compound  symmetry  system  theory  remark  result  observed
MgTlO6I  P312  -  PBEsol  without LO-TO splitting  highest Γ-point phonon frequency 680 1/cm  -
TiSi  Cmcm  -  PBEsol+DMFT  -  largest persistent d-electron local moment in the paramagnet 0.000 μB; max. d-shell μ_inst 1.641 μB; mass enhancement m*/m 1.146  -
RbPN2  Fd-3m  -  PET-MAD-S 1.6 (machine-learned potential)  -  ΔE_f -0.68 eV atom⁻¹  -
strontium copper oxide SrCu2O2  I4_1/amd  uniaxially strained by +0.8% along [110]  CHGNet 0.3.0 (machine-learned potential)  -  volume 15.0 Å^3/atom  -
Pb2AlTaO6  Fm-3m  -  MACE-MPA-0 (machine-learned potential)  -  volume 12.5 Å^3/atom  -
Li3Lu2ScPt3Pb3  Imm2  -  PET-OMAD-S (machine-learned potential)  -  volume 18.4 Å^3/atom  -
Hg3SeTe2  Imm2  -  MS-B86bl  -  volume 33.5 Å^3/atom  -
WGeSi  C2/c  -  PBEsol  -  longitudinal wave speed c_L in a polycrystal 5.565 km s⁻¹; polycrystalline transverse sound velocity 3.030 km s⁻¹; elastic Debye temperature θ_D 416.1 K  -
La-Ti-Co-Ir compound LaTi2CoIr  Cmcm  -  PET-OMat-S (machine-learned potential)  -  incompressibility 110 GPa  -
silver lutetium gallium selenide Ag2LuGaSe4  I-4  -  PBE0  -  volume 27.5 Å^3/atom  -
Pt-Au compound PtAu2  C2/m  uniaxially strained by +2.4% along [100]  EAM (force field)  -  volume 17.3 Å^3/atom  -
Nb-Ta-Al compound NbTaAl  Imma  -  HSEsol  -  near-Fermi-level density of states (DOS, window half-width ≈ 0.2 eV) 0.507 states/eV per atom  -
Li-Cu compound LiCu3  Pm-3m  shear strain of +3.6% between the [110] and [001] directions  PBEsol  without LO-TO splitting  highest Γ-point phonon frequency 453 1/cm  -
Hg4S3Te  Amm2  -  r2SCAN  -  volume 28.3 Å^3/atom  -
ScCu2  P6/mmm  -  r2SCAN  -  ρλ figure of merit for basal-plane transport 7.468 10⁻¹⁶ Ω m²; ρλ along the c-axis 15.11 10⁻¹⁶ Ω m²  -
PdAuCuIn  Pmmm  -  MS-B86bl  -  volume 15.8 Å^3/atom  -
Zr-Au-Al compound ZrAuAl  P6_3/mmc  +3% strain along the [11-20] axis, no transverse cell relaxation  LAK  -  near-Fermi-level density of states (DOS, window half-width ≈ 0.2 eV) 0.731 states/eV per atom  -
cobalt cadmium germanide Co2Cd2Ge  P-3m1  -  HSE06  without LO-TO splitting  highest Γ-point phonon frequency 264 1/cm  -
Li3ClI2  Imm2  -0.75% biaxial strain in the (001) plane  HSE12s  -  calculated smallest direct gap 5.258 eV  -
AlBN2  Cm  4.5 GPa  HSE12  -  calculated bandgap 4.60 eV  -
AuAgF6  R-3  -  r2SCAN  -  calculated smallest direct gap 1.071 eV  -
scandium bismuth oxide ScBiO4  P2/c  -  HSE06  -  calculated bandgap 2.58 eV  -
vanadium carbide V4C3  Cmmm  -  GFN1-xTB (tight binding)  without LO-TO splitting  highest Γ-point phonon frequency 536 1/cm  -
MgZn5SSe5  Cm  -  SevenNet-0 (machine-learned potential)  -  volume 22.7 Å^3/atom  -
SnO  Fm-3m  -  vdW-DF-cx  -  volume 16.2 Å^3/atom  SnO (P4/nmm): volume 17.48 Å³/atom (diffraction)
gallium aluminum antimonide GaAl2Sb3  I-4m2  0.5 GPa  MS0  -  volume 29.2 Å^3/atom  -
Fe (elemental iron)  Fm-3m  7.5 GPa  PBEsol  doubtful  near-Fermi-level density of states (DOS, window half-width ≈ 0.2 eV) 1.547 states/eV per atom; mean Fermi velocity ⟨v_F⟩ 3.879 10⁵ m/s; arithmetic mean of the Voigt and Reuss shear moduli 208.7 GPa; E_VRH 523.4 GPa; elastic constant C11 518.5 GPa; elastic constant C12 272.5 GPa  Fe (Im-3m) at ambient pressure: shear modulus 82 GPa (polycrystal, electrolytic); Fe (bcc, Im-3m) at ambient pressure: Young's modulus 211.4 GPa
Y4SbS3  I4/mmm  -  PBEsol  -  electrical resistivity at 300 K 36.8 μΩ-cm  -
Ta-Pt compound TaPt2  Immm  shear strain of +2.4% between the [100] and [010] directions  r2SCAN  -  lowest ω_opt(Γ) (< 0 if imaginary) 104.9 1/cm  -
Zr-Ta-W compound ZrTa2W  P4/mmm  -  PBEsol  -  product of resistivity and electron mean free path, averaged over directions 6.173 10⁻¹⁶ Ω m²; ρλ figure of merit for basal-plane transport 5.125 10⁻¹⁶ Ω m²; ρλ along the c-axis 10.44 10⁻¹⁶ Ω m²; ν (Hill average) 0.409; longitudinal wave speed c_L in a polycrystal 3.882 km s⁻¹; polycrystalline transverse sound velocity 1.522 km s⁻¹  -
Rh-Pt-Al compound RhPtAl2  Pmmm  -  LDA  -  volume 13.5 Å^3/atom  -
Cs3LaLu2S6  Cm  -  r2SCAN  -  volume 29.5 Å^3/atom  -